Computed values

## hexagonal InZr₂ (P6₃/mmc, no. 194)
PET-OMAD-S (machine-learned potential) results
mean atomic volume: 21.6 Å³/atom

## Sc2ZrGaN (P4/mmm)
MACE-MPA-0 (machine-learned potential) results
compression modulus: 119 GPa

## rhombohedral CaClInS (R3m, no. 160)
GW (G₀W₀@r²SCAN) results
calculated band-gap energy: 3.52 eV

## scheelite CaO₄W, under +0.75% shear between [001] and [110]
DD-r²SCANH results
remark: doubtful: the cell may not be fully relaxed
calculated band-gap energy: 7.02 eV

## rhombohedral AsCd₂O₆Y (R3, no. 146)
r²SCAN results
E_form: -1.97 eV/atom

## BeHgSn2As4 (I-42m)
GGA-PBEsol results
remark: without LO-TO splitting
ω_max(Γ): 496 cm-1

## tetragonal AlCuHg₂S₄ (I4̄, no. 82)
GGA-PBEsol results
elastic tensor component C33: 88.72 GPa
elastic tensor component C44: 33.46 GPa
VRH Poisson's ratio: 0.353
longitudinal sound speed in the polycrystalline material: 4.176 km/s
polycrystalline transverse sound velocity: 1.991 km/s
θD from elastic constants: 240.3 K

## K2OsO2Cl4 (I4/mmm)
RS-DDH results
calculated band-gap energy: 5.21 eV

## Co3Si (P63/mmc), +1.2% uniaxial strain along [0001]
r²SCAN results
mean density of states in a window of roughly ±0.2 eV centred on EF: 0.911 states/eV per atom
strain energy: 2.110 meV atom⁻¹
uniaxial stress (tension positive): 5.398 GPa

## tetragonal AuTi₃ (P4/mmm, no. 123), (001) plane strained biaxially by +1%
BEEF-vdW results
mean density of states in a window of roughly ±0.2 eV centred on EF: 1.011 states/eV per atom
avg. Fermi velocity vF: 2.132 10⁵ m/s
strain energy: 0.207 meV atom⁻¹
mean in-plane stress σ∥ (positive = tensile): 0.474 GPa

## monoclinic CaO₅Ti₂ (C2, no. 5)
HSE results
mass density: 3.787 g/cm^3
mean nearest-neighbor separation: 1.898 Å
lattice constant a: 16.83 Å
b: 3.781 Å
cell length c: 9.079 Å
β angle of the conventional unit cell: 100.7 °

## trigonal ordered MgSe₀.₅Te₀.₅ (P3m1, no. 156), under +6.75% shear between [0001] and [11̄00]
r²SCAN results
mean nearest-neighbor separation: 2.627 Å
distance from magnesium to the closest atom in its first coordination shell: 2.573 Å
maximum distance from Mg to its first-shell neighbors: 2.806 Å

## CsNaAg2Se2 (P-3m1)
PBEsol+D3 results
E_form: -0.62 eV/atom

## Zn3S2Se (P3m1)
PBE0@PBE results
calculated band-gap energy: 3.42 eV

## LaCuZn2Al (Imm2)
OFR2 results
mean density of states in a window of roughly ±0.2 eV centred on EF: 0.681 states/eV per atom

## monoclinic Br₃HgLi (C2/m, no. 12)
rVV10 results
calculated smallest direct gap: 1.482 eV

## tetragonal AlCuS₄Sn (I4̄, no. 82)
DD-RSH-CAM results
calculated band-gap energy: 3.11 eV

## Sn3Ge2Si3 (P3m1), at 1.5 GPa
GGA-PBEsol results
mean atomic volume: 25.1 Å³/atom

## orthorhombic ordered Hf₀.₅Zr₀.₅O₂ (Pmmn, no. 59), under +0.75% shear between [010] and [100]
PET-MAD-S 1.6+D3(BJ) (machine-learned potential) results
strain energy: 0.365 meV atom⁻¹
stress in shear: 1.367 GPa

## rhombohedral ordered Mg₀.₂Cd₀.₈S (R3m, no. 160), (112̄0) plane strained biaxially by -2.4%
PBE0 results
mean atomic volume: 24.3 Å³/atom

## rhombohedral Ba₃La₄O₉ (R32, no. 155)
SCAN0 results
calculated band-gap energy: 5.26 eV

## bcc Ta
EAM (force field) results
mean atomic volume: 18.0 Å³/atom
experiment: volume 18.01 Å³/atom (diffraction)

## orthorhombic Cd₂MgSeTe₂ (Imm2, no. 44)
PET-OMat-S (machine-learned potential) results
mean atomic volume: 33.2 Å³/atom

## Ca3Fe2O5 (Immm)
GGA-PBEsol results
remark: doubtful
E_form: -2.27 eV/atom

## cubic PdScSn (F4̄3m, no. 216), keeping the ScNiSn lattice
DFT-LDA results
calculated band-gap energy: 0.00 eV

## NaCrTiS4 (Cm), at 2.5 GPa
r²SCAN results
remark: without LO-TO splitting
ω_max(Γ): 401 cm-1

## orthorhombic O₄PbSr₂ (Pbam, no. 55)
r²SCAN results
E_form: -2.28 eV/atom
experiment: formation enthalpy -1565 kJ/mol (powder, 298.15 K, isoperibol solution calorimetry in 6M HCl)

## Ti4MoWC4 (Pm), +0.75% biaxial strain in the (001) plane
GGA-PBEsol results
remark: without LO-TO splitting
ω_max(Γ): 699 cm-1

## tetragonal CaMgPd₆ (P4/mmm, no. 123)
PET-MAD-S 1.6 (machine-learned potential) results
Voigt–Reuss–Hill shear modulus: 30.13 GPa
Young's modulus (Voigt–Reuss–Hill average): 82.81 GPa
elastic tensor component C11: 130.7 GPa
elastic tensor component C12: 96.98 GPa
elastic tensor component C13: 101.7 GPa
elastic tensor component C33: 125.6 GPa

## tetragonal AlGa₂Ir₃ (P4/mmm, no. 123)
r²SCAN results
lowest zone-centre optic mode frequency (negative when imaginary): 69.77 cm-1

## trigonal Bi₂Ga₂InP (P3m1, no. 156)
GGA-PBEsol results
remark: without LO-TO splitting
ω_max(Γ): 317 cm-1

## orthorhombic ordered ScP₀.₂₅Sb₀.₇₅ (Cmmm, no. 65)
r²SCAN results
calculated band-gap energy: 0.00 eV